{"formula": "LiMgPtBi", "sg": "F-43m, #216", "xc": "MACE-MPA-0 (machine-learned potential)", "volume [Å^3/atom]": 19.0}
{"formula": "CaRhPtSi2", "sg": "I-4m2, #119", "xc": "DFT-LDA", "volume [Å^3/atom]": 16.2}
{"formula": "Ca3YNP2", "sg": "Immm", "case": "+0.75% uniaxial strain along [001]", "xc": "DFT (PBEsol)", "volume [Å^3/atom]": 21.8}
{"formula": "ordered In0.6Al0.4Sb", "sg": "C2/m, #12", "xc": "r2SCAN meta-GGA", "volume [Å^3/atom]": 26.3}
{"formula": "NaSrSb", "sg": "P6_3/mmc, #194", "xc": "r2SCAN meta-GGA", "volume [Å^3/atom]": 31.9}
{"formula": "Mg2LaNbO6", "sg": "C2/m, #12", "xc": "HSE06 hybrid DFT", "volume [Å^3/atom]": 13.4}
{"formula": "SnO2", "sg": "Fd-3m, #227", "case": "uniaxial strain ∥ [110]: -1.2%", "xc": "BLYP", "volume [Å^3/atom]": 16.4, "lab value": "unstrained SnO2 (P42/mnm): volume 11.97 Å³/atom (diffraction)"}
{"formula": "PtNiCu2Al6", "sg": "P3m1, #156", "case": "-0.5% (0001) biaxial strain", "xc": "r2SCAN meta-GGA", "volume [Å^3/atom]": 14.6}
{"formula": "InGaPAs", "sg": "Pm, #6", "xc": "DFT-LDA", "volume [Å^3/atom]": 23.5}
{"formula": "TaWIr3Co3", "sg": "Amm2, #38", "case": "P = 20 GPa", "xc": "PET-OMat-S (machine-learned potential)", "volume [Å^3/atom]": 12.8}
{"formula": "L10 FePd", "xc": "MEAM (force field)", "volume [Å^3/atom]": 13.7}
{"formula": "Sn", "sg": "Cmcm, #63", "case": "-3% (001) biaxial strain", "xc": "r2SCAN meta-GGA", "volume [Å^3/atom]": 36.7, "lab value": "unstrained Sn (I41/amd): volume 27.06 Å³/atom (298 K, diffraction)"}
{"formula": "Ta3Ir3Cu4", "sg": "P3m1, #156", "xc": "DFT (PBEsol)", "volume [Å^3/atom]": 14.3}
{"formula": "Sc3S4", "sg": "C2/m", "case": "-0.75% biaxial strain in the (010) plane", "xc": "DFT (PBEsol)", "volume [Å^3/atom]": 19.1}
{"formula": "Nb2Si3C5", "sg": "I-4m2", "case": "-3.6% biaxial strain in the (001) plane", "xc": "DFT (PBEsol)", "volume [Å^3/atom]": 11.3}
{"formula": "Mn2Zn5Ga", "sg": "Pbam, #55", "xc": "PET-OMat-S (machine-learned potential)", "volume [Å^3/atom]": 13.8}
{"formula": "ordered NiSi0.25Ge0.75", "sg": "Pm, #6", "xc": "DFT-LDA", "volume [Å^3/atom]": 12.6}
{"formula": "Hf4NbC3N2", "sg": "R-3m, #166", "xc": "r2SCAN meta-GGA", "volume [Å^3/atom]": 11.8}
{"formula": "Hf4Ir2Co", "sg": "R-3m, #166", "xc": "DFT (PBEsol)", "volume [Å^3/atom]": 18.2}
{"formula": "NiGe2", "sg": "C2/m", "case": "+3% uniaxial strain along [100]", "xc": "PET-OMat-S (machine-learned potential)", "volume [Å^3/atom]": 15.6}
{"formula": "AlInB8P6Sb4", "sg": "Pm, #6", "case": "uniaxial strain ∥ [010]: -2%", "xc": "HSE06 hybrid DFT", "volume [Å^3/atom]": 16.0}
{"formula": "MgZnHg2Te4", "sg": "I-42m", "case": "+1% biaxial strain in the (001) plane", "xc": "r2SCAN meta-GGA", "volume [Å^3/atom]": 33.4}
{"formula": "Sn2VSe4Te2", "sg": "P3m1, #156", "xc": "r2SCAN+rVV10", "volume [Å^3/atom]": 25.9}
{"formula": "SnTe", "sg": "Pnma, #62", "case": "uniaxial strain ∥ [010]: +0.5%", "xc": "rev-vdW-DF2", "volume [Å^3/atom]": 32.2, "lab value": "unstrained SnTe (Fm-3m): volume 31.11 Å³/atom (diffraction)"}
{"formula": "NbIr2Fe", "sg": "Cmcm, #63", "xc": "DFT (PBEsol)", "volume [Å^3/atom]": 13.8}
{"formula": "Sr3PtIn3Sn2", "sg": "P-62m, #189", "case": "uniaxial strain ∥ [0001]: +0.5%", "xc": "DFT (PBEsol)", "volume [Å^3/atom]": 26.9}
{"formula": "KTaO3", "sg": "Pm-3m", "xc": "DFT-LDA", "volume [Å^3/atom]": 12.4, "lab value": "volume 12.69 Å³/atom (298 K, diffraction)"}
{"formula": "Cd4Pd2GaAl", "sg": "P-6m2, #187", "xc": "PET-OMat-S (machine-learned potential)", "volume [Å^3/atom]": 19.1}
{"formula": "Sr2HfRuO6", "sg": "C2/m, #12", "case": "P = 10 GPa", "xc": "vdW-DF2", "volume [Å^3/atom]": 13.0}
{"formula": "C9H5N", "sg": "P-1, #2", "case": "+1.5% (001) biaxial strain", "xc": "r2SCAN+D3(BJ)", "volume [Å^3/atom]": 11.1, "lab value": "unstrained C9H5N (P-1): volume 11.57 Å³/atom (173 K, diffraction)"}
{"formula": "Mg2Sc6O", "sg": "Fm-3m, #225", "case": "-1.5% (110) biaxial strain", "xc": "HSE06 hybrid DFT", "volume [Å^3/atom]": 20.5}
{"formula": "antiperovskite Ti3AlN", "case": "uniaxial strain ∥ [001]: +1.2%", "xc": "r2SCAN meta-GGA", "volume [Å^3/atom]": 13.9}